[r2SCAN] KSc3Zr2S6 (#166): density = 3.90 g/cm³, energy above competing phases = 116 meV/atom, cohesive energy = 5.39 eV/atom, states at Fermi level = 0.49 per eV per atom
[r2SCAN] Hf5Pd3(104) (#123): surface energy = 1.7 J/m²
[PBEsol] Ba2LaIn4B4N4 (P-6m2): shear modulus = 38 GPa, Young's modulus = 95 GPa
[r2SCAN+U] HfWO4 (Cmmm), (010) surface, on: anion: adsorption energy of H on an anion = -0.23 eV
[r2SCAN] NH4AgZn2F6 (Pmn21): formation energy = -1.7 eV per atom
[r2SCAN] LiSn2F9 (P-3c1): bulk modulus = 24 GPa
[r2SCAN] perovskite SrVO3(110): surface energy = 1.3 J/m²
[r2SCAN+rVV10] defect chalcopyrite CdGa2Se4 (#82): formation energy = -0.7 eV per atom
[r2SCAN] Ni9Zn2Ga6Al(0001) (#191): adsorption energy of H by r2SCAN = -0.77 eV, adsorption energy of CH3 by r2SCAN = 0.27 eV, adsorption energy of H less that of CH3 by r2SCAN = -1.04 eV
[r2SCAN+D4] Hf2Te11 (Amm2): formation energy = -0.4 eV per atom
[r2SCANh] InGa3O6 (P-1): theoretical least direct gap = 3.57 eV, theoretical band gap with spin-orbit coupling = 3.56 eV, density = 6.17 g/cm³, energy above competing phases = 20 meV/atom [experimental value: (In0.25Ga0.75)2O3 (alloy): band gap = 4.55 eV (film); In0.5Ga1.5O3 (alloy, monoclinic beta-Ga2O3 type (dominant), C2/m): band gap = 4.55 eV (film)]
[r2SCAN+rVV10] RhTe(10-10) (#194): work function = 4.8 eV
[r2SCAN] BaSi4O9 (#40): formation energy = -3.1 eV per atom
[r2SCAN] Mg2CdS3(10-11) (#164): surface energy = 0.6 J/m²
[r2SCAN] Sr2SiO4(001) (#62) (remark: from the mean of two faces 0.4 eV apart; about 1.9 eV more on a face of like energy): semilocal ionisation energy = 4.50 eV, semilocal electron affinity = 0.40 eV
[r2SCAN] Ra2InPaO6(111) (#225) (remark: may be polar): surface energy = 1.7 J/m²
[r2SCAN+rVV10] Ba2PdH4 (Pnma): bulk modulus = 43 GPa
[PBEsol] Cu8TiTe4I4 (#216): shear modulus = 19 GPa, Young's modulus = 52 GPa
[r2SCAN] Lu4GaTe3(10-1) (#13) (remark: on (10−1), N next to Lu, H to Ga and Lu): barrier to splitting adsorbed NH3 in r2SCAN = 0.94 eV, transition-state energy for splitting NH3 in r2SCAN = -0.25 eV, energy of NH3's fragments side by side in r2SCAN = -1.21 eV
[r2SCAN] Sc2ZrNi2CuSn3 (#44): bulk modulus = 108 GPa
[r2SCAN+rVV10] Mg2BiI (#122): density = 4.34 g/cm³, energy above competing phases = 156 meV/atom, cohesive energy = 2.40 eV/atom
[r2SCAN+rVV10] CsTh2As2P(01-13) (#156): surface energy = 0.7 J/m²
[r2SCAN+U] NiAl3V4O16 (P-1) (remark: the magnetic order is undecided): largest atomic moment = 1.02 μB, magnetisation = 0.04 T, lead of parallel spins over the best other order = 0.0 meV per magnetic atom
[r2SCAN+U] CaMn(CO3)2 (R-3): volume = 11 Å³ per atom
[r2SCAN] Y3SiC (#63): density = 4.63 g/cm³, cohesive energy = 5.55 eV/atom, states at Fermi level = 0.361 per eV per atom
[DD-r2SCANH with spin-orbit coupling] MgZnGaSbN4 (#7): excess of the least direct gap over the band gap by DD-r2SCANH = 0.00 eV
[LDA] PtSbAs (#62): formation energy = -0.4 eV per atom
[HSE06] CdCN2 (#166): volume = 13 Å³ per atom [experimental value: volume = 13.10 Å³/atom (diffraction)]
[r2SCAN+rVV10] Ba2CuInO3Te (#129): formation energy = -2.0 eV per atom
[r2SCAN] Cu2MgSiTe4 (#121): volume = 28 Å³ per atom
[r2SCAN] PbHg2Sc3Hf3N5 (P3m1): net magnetic moment = 0.0 μB per atom
[r2SCAN+rVV10] CsPa3O2N4 (C2/m), (001) surface (remark: may be polar): surface energy = 0.9 J/m²